DFT results

crystal & symmetry & case & theory & cell volume per atom [A^3/atom] & expt. \\
\hline
indium aluminum phosphide In₆AlP₇ & I4̄m2 & - & MACE-MPA-0 (machine-learned potential) & 25.7 & - \\
indium gallium aluminum nitride InGaAl₂N₄ & P4̄2m & - & GGA-PBE & 12.1 & - \\
Re & Fm3̄m & - & rev-vdW-DF2 & 14.9 & Re (P63/mmc): volume 14.71 Å³/atom (diffraction) \\
scandium zinc tin oxide Sc₂ZnSnO₆ & P6̄m2 & - & GGA-PBEsol & 12.0 & - \\
TaNbC & P2/m & +1% biaxial strain in the (001) plane & GGA-PBEsol & 13.9 & - \\
intermetallic Ti₆ZnSn & P6̄m2 & +0.5% biaxial strain in the (11-20) plane & GGA-PBEsol & 16.6 & - \\
barium strontium hafnium oxide BaSrHf₂O₆ & P4/mmm & +1.6% biaxial strain in the (110) plane & GGA-PBEsol & 14.3 & - \\
molybdenum sulfide MoS₂ & P2₁/m & - & DFT-LDA & 17.0 & MoS2 (R3m): volume 17.73 Å³/atom (diffraction) \\
GeSi₂N₄ & P2₁/m & - & MACE-MPA-0 (machine-learned potential) & 11.2 & - \\
magnesium zinc oxide Mg₄ZnO₅ & I4/m & -2% biaxial strain in the (001) plane & PET-OMAD-S (machine-learned potential) & 9.2 & - \\
Sr2TiSnO6 & I4/m & - & GGA-PBEsol & 12.5 & - \\
intermetallic TaNbBi₂ & Imm2 & - & PET-OMAD-S (machine-learned potential) & 22.4 & - \\
Ti3VSi4 & Pmmm & - & PET-MAD-S 1.6 (machine-learned potential) & 14.0 & - \\
titanium oxide TiO₂ & P3₁21 & - & rigid-ion Morse (force field) & 19.2 & TiO2 (P42/mnm): volume 10.41 Å³/atom (diffraction) \\
D022 VNi₃ & I4/mmm & - & MACE-MPA-0 (machine-learned potential) & 11.3 & volume 11.31 Å³/atom (diffraction) \\
zinc bismuth oxide ZnBi₂O₆ & P4₂/mnm & +3% biaxial strain in the (001) plane & LAK & 13.7 & - \\